DFT results

DFT (PBEsol) run on SnGeSi₂O₈ (C2, monoclinic), uniaxial [100] strain of -0.8% finished: electron effective mass m* = 0.60 m_0
DFT (PBEsol) run on SnC (P6₃mc, hexagonal), (0001)-plane biaxial strain: +3%, cell clamped out of plane finished: hole eff. mass (directional harmonic avg.) = 0.152 m_0, E_strain = 28.03 meV atom⁻¹, average in-plane stress (σxx + σyy)/2 (tensile > 0) = 9.151 GPa
DFT (r2SCAN) run on CaF2-type NiSi₂, P = 4 GPa finished: DOS within ~0.2 eV of EF = 0.267 states/eV per atom, mean carrier speed at the Fermi energy = 6.645 10⁵ m/s
SevenNet-0 (machine-learned potential) run on ScGaAl₂N₄ (P3m1, trigonal) finished: C44 = 64.66 GPa
PET-MAD-S 1.6 (machine-learned potential) run on FeB-type ZrSi finished: atomic volume = 17.7 Å^3/atom [experimental value: volume = 17.41 Å³/atom (diffraction)]
DFT (PBE) run on HfSnS2Se2, sheet, +1.5% uniaxial strain in its plane, at right angles to a shortest lattice vector (remark: doubtful) finished: first-shell S bond distance (max.) = 2.884 angstrom
PBE+D3(BJ) run on HfZrV2S8 (P2/m), spins ferromagnetic finished: E_f = -1.25 eV atom⁻¹
DFT (PBE) run on NaBiSe2 (P4/mmm) finished: atomic volume = 26.5 Å^3/atom
DFT (PBE) run on CoCuAl₂ (R3m, rhombohedral) finished: DOS within ~0.2 eV of EF = 0.750 states/eV per atom, spin polarisation in the vicinity of the Fermi level = -46.35 %, Drude ħω_p (rms average over x, y and z) = 5.469 eV, ab-plane unscreened plasma frequency = 5.435 eV, ωp ∥ c = 5.536 eV, ρ0λ averaged over transport directions = 9.413 10⁻¹⁶ Ω m²
DFT (LDA) run on Ba₂Hf₂P₃Cl₃ (P6̄m2, hexagonal) finished: DOS within ~0.2 eV of EF = 0.280 states/eV per atom
DFT (r2SCAN) run on Al₃PAs₂ (Imm2, orthorhombic) finished: E_f = -0.67 eV atom⁻¹
PBEsol+D3 run on CdZnS2 (R3m) finished: C33 = 131.4 GPa, C44 = 20.91 GPa, polycrystalline Poisson's ratio ν (Hill average) = 0.362, longitudinal acoustic velocity (polycrystalline average) = 4.829 km/s, polycrystalline shear wave velocity = 2.243 km/s, Debye temperature from elastic wave velocities = 270.1 K
SevenNet-0 (machine-learned potential) run on MoC (F4̄3m, cubic) finished: atomic volume = 12.9 Å^3/atom
TPSS run on NbWCN (Pmma, orthorhombic), (001)-plane biaxial strain: -4.5% finished: DOS within ~0.2 eV of EF = 0.227 states/eV per atom, E_strain = 103.0 meV atom⁻¹, average in-plane stress (σxx + σyy)/2 (tensile > 0) = -36.19 GPa
DFT (LDA) run on lonsdaleite Ge, (0001)-plane biaxial strain: +2.4% finished: E_strain = 13.31 meV atom⁻¹, average in-plane stress (σxx + σyy)/2 (tensile > 0) = 3.926 GPa
DFT (PBE) run on MgCdSe2 (R3m), +0.5% biaxial strain in the (10-10) plane (remark: without LO-TO splitting) finished: ω_max(Γ) = 266 cm⁻¹
SCAN run on Ba2CuS3 (P-6) (remark: doubtful: it includes the strain energy of another functional's geometry) finished: E_f = -1.30 eV atom⁻¹
DFT (PBE) run on HgPSeS₂, atomically thin sheet finished: IP = 5.92 eV
DFT (LDA) run on Ga₃Te₂Se, atomically thin sheet, +4.5% equibiaxial in-plane strain (remark: doubtful) finished: electron affinity = 4.27 eV
PET-OMAD-S (machine-learned potential) run on NaGe₂ (P3̄m1, trigonal) finished: bulk modulus B0 = 32 GPa
MACE-MPA-0 (machine-learned potential) run on LiCo₆P₄ (P6̄m2, hexagonal) finished: E_f = -0.64 eV atom⁻¹
EAM (force field) run on TiCuW₂ (R3m, rhombohedral) finished: C44 = 41.04 GPa, polycrystalline Poisson's ratio ν (Hill average) = 0.334, longitudinal acoustic velocity (polycrystalline average) = 3.885 km/s, polycrystalline shear wave velocity = 1.941 km/s, Debye temperature from elastic wave velocities = 254.8 K
DFT (PBE) run on TiPtAl₂ (Pmn2₁, orthorhombic) (remark: doubtful: it includes the strain energy of another functional's geometry) finished: E_f = -0.68 eV atom⁻¹
PET-OMAD-S (machine-learned potential) run on Hf₃CN₂ (P3̄m1, trigonal) finished: min. optical phonon freq. at Γ (imag. as negative) = 103.2 cm⁻¹